Simulation summary

[r²SCAN] Sr2Fe2OS2F2 (space group I4/mmm), neutral O vacancy, 36-atom cell (remark: doubtful): total magnetization of the cell = 30 μ_B
[HSE] SrCaGe (space group F-43m), (110) surface, 5.2 Å film: electron affinity χ = 2.4 eV
[r2SCAN+D3(BJ)] ordered TiS1.5Se0.5 (space group Pm): lattice parameter a = 5.804 angstrom, lattice constant b = 3.432 angstrom, c = 5.951 angstrom, theoretical density = 3.794 g/cc, mean nearest-neighbour distance = 2.432 angstrom, average distance from Se to its 3 nearest neighbors = 2.549 angstrom
[PBEsol+DMFT] orthorhombic copper germanate, Se substituting for Ge (Se(Ge)), 12.5% Se doping (remark: not the ground state): maximum long-time d-shell magnetic moment in the paramagnetic phase = 0.903 μ_B, largest instantaneous d-shell magnetic moment = 0.961 μ_B
[GGA-PBEsol] AgAu3Sr2 (space group Cm), (010) face, 4.7 Å thin film: electronic density of states near the Fermi level (within about 0.2 eV) = 0.247 states/eV per atom
[SevenNet-0 (machine-learned potential)] Ga2Cu3Pd3 (space group Pmmm), neutral Cu vacancy (V(Cu)) (next to 4 Cu, 4 Ga and 4 Pd), vs. pure elements, 32 atoms/cell: formation energy E_f = 0.4 eV
[LDA] Hf3Te2 (space group I4/mmm), Au substituting for Hf (Au(Hf)) (13-fold site), on 1 of 15 sublattice sites (remark: doubtful: it includes the strain energy of another functional's geometry): substitution energy = 0.6 eV
[r²SCAN] AlAgSiTeSe3 (space group P1): compression modulus = 36 GPa
[r²SCAN] ZnLiNaO2 (space group P3m1): lattice parameter a = 3.272 angstrom, c = 5.774 angstrom, theoretical density = 3.948 g/cc, mean nearest-neighbour distance = 2.043 angstrom, average distance from Zn to its 4 nearest neighbors = 1.998 angstrom
[r²SCAN] Sn3CuAg11Sb (space group Pmm2), neutral Ag interstitial (Ag(i)), supercell of 32 atoms: electronic density of states near the Fermi level (within about 0.4 eV) = 0.241 states/eV per atom
[PET-OMat-S (machine-learned potential)] Ni2Pt3Y (space group P6/mmm), neutral Ni vacancy (V(Ni)), vs. pure elements, 36 atoms/cell: formation energy E_f = 0.8 eV
[r2SCAN+SOC] Bi2AsTe (space group R-3m), (10-10) face, 3.9 Å thin film (remark: doubtful: it includes the strain energy of another functional's geometry): surface energy σ = 0.4 J m⁻²
[r²SCAN] chalcopyrite magnesium germanium arsenide, Cu substituting for Ge (Cu(Ge)), on 1 of 10 sublattice sites: lattice parameter a = 5.940 angstrom, c = 11.13 angstrom, mean dopant-site bond length (CN = 4) = 2.358 angstrom, volume change per atom = -0.476 %
[DD-r2SCANH] strontium orthostannate (space group Cmce): calculated width of the largest electronic gap close to E_F = 6.053 eV, calculated E_gap (HOMO-LUMO) = 6.053 eV; vs observed: optical gap = 4.6 eV (roughly, at an unstated temperature, by optical absorption)
[r²SCAN] AlScGaIn3P6 (space group C2): electron effective mass m* = 0.41 mₑ
[HSE06+D3] La2PbI2 (space group R-3m), sheet, 1 layer: calculated band-gap energy = 0.6 eV
[GGA-PBEsol] Ga5Hf2 (space group P4/mbm), (100) face, 9.3 Å thin film: mean nearest-neighbour distance = 2.697 angstrom, z_max − z_min of the slab's atomic positions = 8.294 angstrom, shortest interatomic contact = 2.440 angstrom
[HSE] CaBa2B2S6 (space group C2/m): calculated band-gap energy = 3.2 eV
[GGA-PBEsol] V4CrMn3 (space group P4/mmm): frequency of the lowest Γ-point optical mode (negative values denote imaginary frequencies) = 90.26 cm^-1
[HSE03] tricopper silicide (space group Pm-3m): electronic density of states near the Fermi level (within about 0.2 eV) = 0.226 states/eV per atom, mean carrier speed at the Fermi energy = 12.36 10⁵ m/s
[GGA-PBEsol] Cu3Pt5 (space group R-3m): electronic density of states near the Fermi level (within about 0.4 eV) = 0.750 states/eV per atom, G_VRH = 88.56 GPa, VRH-averaged elastic modulus E = 237.1 GPa, c11 = 399.1 GPa, c12 = 175.7 GPa, c13 = 167.5 GPa
[r²SCAN] Ag2Ca3F8 (space group P2/m), (100) face, 6.7 Å thin film: E_vac − E_VBM = 6.1 eV
[rev-vdW-DF2] Sb6S2Se3Te4 (space group P1), neutral antisite Sb on the S sublattice (Sb(S)) (site 1 of 2), supercell of 30 atoms: mean radial displacement of the defect's first coordination shell (positive outward) = 0.068 angstrom, largest displacement of a host atom = 0.260 angstrom
[HSE] PuH3 (space group P-3m1) (remark: doubtful): electronic density of states near the Fermi level (within about 0.4 eV) = 0.004 states/eV per atom, maximum spin magnetic moment on a single atom = 4.167 μ_B